Measurements on unstrained CoPd (alloy, Fm-3m) find a saturation moment per atom of 1.165 μB (magnetic induction).
Task: estimate the DFT-PBE result for CoPd intermetallic (space group R-3m) (-1.5% (10-10) biaxial strain).
Answer: net magnetic moment 1.09 μB/atom

Q: What does DFT-r2SCAN give for nickel silver fluoride (Ni2Ag2F7) (space group C2/m)?
A: The net magnetic moment is 0.19 μB/atom.

Task: estimate the DFT-PBEsol result for lead ruthenium oxide (PbRuO3) (space group R3m) (remark: not the ground state).
Answer: net magnetic moment 0.31 μB/atom

Q: What does DFT-PBE give for molybdenum manganese oxide (MoMnO4) (space group Cmmm)?
A: The net magnetic moment is 0.51 μB/atom.